ScP in P63/mmc; DFT (PBEsol); density ρ 3.419 g/cc; average nearest-neighbor distance 2.629 Å; a-axis lattice constant 3.695 Å; lattice parameter c 12.48 Å; average distance from the Sc site to its 6 nearest neighbors 2.643 Å; vs measured: ScP (Fm-3m): density = 3.28 g/cm³ (X-ray)
InGaAl2O6 in Cm, +1% biaxial strain in the (001) plane; DFT-LDA; CBM effective mass 0.30 m_0
Zn3S2Se in P3m1; Stillinger-Weber (force field); cell volume per atom 20.9 Å³ per atom
K2NiF4-type dicalcium germanate in I4/mmm, at 5 GPa; DFT (PBEsol); calculated VBM–CBM gap 3.57 eV
Ga4TeSe3 in P3m1, +1% uniaxial strain along [0001]; PBE+D3(BJ); CBM effective mass 0.09 m_0
ZrGa12 in Fm-3m; PET-OMat-S (machine-learned potential); heat of formation 0.29 eV/atom
T′-phase lanthanum copper oxide, +1% uniaxial strain along [100]; PET-OMAD-S (machine-learned potential); cell volume per atom 14.3 Å³ per atom; vs measured: unstrained La2CuO4 (Cmce): volume = 13.58 Å³/atom (diffraction)
titanium orthosilicate in C2, +1.5% biaxial strain in the (001) plane, other dimensions held; DFT (PBEsol); calculated VBM–CBM gap 3.73 eV
ordered Hf0.25Zr0.25Ti0.5O2 in Pmm2; DFT (PBE) (remark: doubtful: it includes the strain energy of another functional's geometry); heat of formation -3.13 eV/atom
FeZnPBr in Pm; DFT (PBE); cell volume per atom 18.7 Å³ per atom
rock-salt VN in Fm-3m; MS2; mean density of states in a window of roughly ±0.2 eV centred on E_F 0.793 states/eV per atom; average band velocity magnitude at E_F 4.259 10⁵ m/s
ordered Bi2S0.5Se0.5Te2 in C2/m, at 6 GPa; HSE06 hybrid DFT; calculated smallest direct gap 0.165 eV
FeSe in P4/nmm, -1.5% biaxial strain in the (001) plane, other dimensions held; DFT-LDA (remark: doubtful); mean density of states in a window of roughly ±0.2 eV centred on E_F 0.782 states/eV per atom; average band velocity magnitude at E_F 2.497 10⁵ m/s
Sc3InGa2N6 in C2/c; r2SCAN meta-GGA; heat of formation -1.11 eV/atom
CuAu2AgSn4 in P2/m; DFT-LDA; mean density of states in a window of roughly ±0.2 eV centred on E_F 0.334 states/eV per atom
SnGe3Si2N8 in Pm, -0.5% uniaxial strain along [100]; MACE-MPA-0 (machine-learned potential); cell volume per atom 12.5 Å³ per atom